DFT results

Task: estimate the MACE-MPA-0 (machine-learned potential) result for rhombohedral Al2YLaO6 (R32, No. 155) (under biaxial strain of +0.75% in the (10-10) plane).
Answer: volume 11 A^3/atom

Task: estimate the MACE-MPA-0 (machine-learned potential) result for tetragonal NbHf4N5 (I4/mmm, No. 139).
Answer: volume 12 A^3/atom

Q: What does MACE-MPA-0 (machine-learned potential) give for monoclinic Ge2Sb2SeTe4 (Cm, No. 8) (under biaxial strain of -1.6% in the (001) plane)?
A: The volume is 31 A^3/atom.

Task: estimate the DFT (PBE) result for monoclinic AlGa5As6 (Cm, No. 8).
Answer: volume 24 A^3/atom

Task: estimate the DFT (r2SCAN) result for cubic perovskite caesium cadmium fluoride.
Answer: volume 18 A^3/atom

Task: estimate the DFT (PBEsol) result for L12 PdFe3 (Pm-3m).
Answer: volume 12 A^3/atom
In the lab, PdFe3 (Pm-3m) shows a volume of 13.91 Å³/atom (diffraction).

Q: What does DFT (PBEsol) give for rhombohedral ZnMgO2 (R-3m, No. 166) (uniaxially strained by +2% along [0001])?
A: The volume is 10 A^3/atom.

Q: What does DFT (PBE) give for orthorhombic VHfH3 (Cmcm, No. 63)?
A: The volume is 9 A^3/atom.

Task: estimate the DFT (PBEsol) result for Li2H2OS (Pm).
Answer: volume 11 A^3/atom

Q: What does PET-OMAD-S+D3(BJ) (machine-learned potential) give for CsNaPdI2Br4 (I-4m2) (at 6 GPa)?
A: The volume is 26 A^3/atom.

Task: estimate the MACE-MPA-0 (machine-learned potential) result for fluorite-type In2Pt.
Answer: volume 23 A^3/atom
When it is measured, the volume is 21.37 Å³/atom (diffraction).

Q: What does CHGNet 0.3.0 (machine-learned potential) give for tetragonal WLi4O4 (I4/m, No. 87)?
A: The volume is 11 A^3/atom.

Q: What does PET-OMat-S (machine-learned potential) give for orthorhombic TiWHf2O8 (Cmm2, No. 35) (uniaxially strained by -1.2% along [001])?
A: The volume is 12 A^3/atom.

Task: estimate the DFT (PBE) result for Zn6CN2Te (Pmn21) (+1.2% biaxial strain in the (100) plane).
Answer: volume 20 A^3/atom

Q: What does DFT (PBE) give for AgCu7O4 (C2/m)?
A: The volume is 14 A^3/atom.

Task: estimate the DFT (PBEsol) result for HfZr2Cr (Pmmm).
Answer: volume 19 A^3/atom

Task: estimate the DFT (LDA) result for orthorhombic IrRu2NbO8 (Cmm2, No. 35) (uniaxially strained by -1% along [001]).
Answer: volume 11 A^3/atom

Q: What does DFT (PBE) give for tetragonal Al2Ti3Y3C2 (P4mm, No. 99)?
A: The volume is 19 A^3/atom.

Q: What does DFT (PBE) give for orthorhombic PdBi (Cmc21, No. 36) (under biaxial strain of -0.5% in the (001) plane)?
A: The volume is 22 A^3/atom.
When unstrained PdBi (Cmc21) is measured, the volume is 20.90 Å³/atom (diffraction).

Task: estimate the MACE-MPA-0+D3(BJ) (machine-learned potential) result for Mg2TiGeO6 (R3) (+1.2% biaxial strain in the (0001) plane).
Answer: volume 10 A^3/atom

Q: What does DFT (LDA) give for trigonal SnGe2 (P3m1, No. 156)?
A: The volume is 25 A^3/atom.

Q: What does DFT (PBEsol) give for orthorhombic Sr2OCl2 (Cmmm, No. 65)?
A: The volume is 23 A^3/atom.

Task: estimate the PBE+D3(BJ) result for CsZn2Al2 (I4/mmm).
Answer: volume 24 A^3/atom

Q: What does PET-OMat-S (machine-learned potential) give for tetragonal Cr3P (I-42m, No. 121) (under biaxial strain of -1% in the (110) plane)?
A: The volume is 11 A^3/atom.

Q: What does DFT (PBEsol) give for trigonal ScBN2 (P3m1, No. 156)?
A: The volume is 10 A^3/atom.

Task: estimate the DFT (PBE) result for bcc molybdenum.
Answer: volume 16 A^3/atom
Experiment gives it a volume of 15.59 Å³/atom (diffraction).

Task: estimate the DFT (PBEsol) result for cubic perovskite NbSrO3 (Pm-3m, No. 221).
Answer: volume 13 A^3/atom
In the lab, NbSrO3 (Pnma) shows a volume of 13.07 Å³/atom (diffraction).

Q: What does MACE-MPA-0 (machine-learned potential) give for orthorhombic Zn3MnSeTe3 (Amm2, No. 38) (pressure: 4 GPa)?
A: The volume is 27 A^3/atom.

Q: What does DFT (PBE) give for SiO2 (P6222) (+0.5% uniaxial strain along [0001])?
A: The volume is 14 A^3/atom.
When unstrained SiO2 (P6222) is measured, the volume is 13.23 Å³/atom (diffraction).

Q: What does DFT (PBEsol) give for rock-salt lutetium monosulfide (Fm-3m, No. 225) (under biaxial strain of -2% in the (110) plane)?
A: The volume is 18 A^3/atom.
In the lab, unstrained LuS (Fm-3m) shows a volume of 18.85 Å³/atom (diffraction).

Task: estimate the PET-OMAD-S (machine-learned potential) result for rhombohedral Al4Ni3Pt (R3, No. 146) (uniaxially strained by -1% along [0001]).
Answer: volume 13 A^3/atom

Q: What does MACE-MPA-0 (machine-learned potential) give for monoclinic Zn4Cu (C2/m, No. 12) (uniaxially strained by +3% along [100])?
A: The volume is 14 A^3/atom.